Simulation summary

columbite-(Fe) (FeNb2O6) was studied in r2SCAN+U, where its volume per atom equals 12 Å3/atom. As measured, FeNb2O6 (Pbcn) has a volume of 11.47 Å³/atom (diffraction).

Within r2SCAN, Ba2ZnO3 (C2/c) is found to have a volume per atom of 17 Å3/atom. Experimentally, it has a volume of 17.36 Å³/atom (diffraction).

Ni2TiO4 (Fd-3m) was studied in r2SCAN+U, where its volume per atom equals 10 Å3/atom.

Within HSE06, LaYO2(O2) (Cm) is found to have a volume per atom of 14 Å3/atom.

Sr3GeN3 (R-3) was studied in r2SCAN, where its volume per atom equals 19 Å3/atom.

Within r2SCAN, FePd6Bi (P4/mmm) is found to have a volume per atom of 16 Å3/atom.

Within r2SCAN, Ca3N2 (P-3m1) is found to have a volume per atom of 17 Å3/atom.

P4S6 (P21/m) was studied in r2SCAN+D4, where its volume per atom equals 24 Å3/atom.

Within r2SCAN+rVV10, TeF6 (R-3) is found to have a volume per atom of 14 Å3/atom.

Ho2Ta2C3 (C2/m) was studied in r2SCAN, where its volume per atom equals 15 Å3/atom.

Ga4GeSb2Te (I-42m) was studied in r2SCAN+rVV10, where its volume per atom equals 27 Å3/atom.

Within r2SCAN, ZnBeTe2 (P-4m2) is found to have a volume per atom of 26 Å3/atom.